We ran r2SCAN on β-tin Si (space group I4₁/amd, #141) and found that its volume is 15 Å³/atom. In experiments on Si (Fd-3m), the volume is 20.02 Å³/atom (diffraction).
When NbSiC2 (space group P3m1) is calculated with LDA (remark: doubtful: it includes the strain energy of another functional's geometry), the formation energy is 0.0 eV atom⁻¹.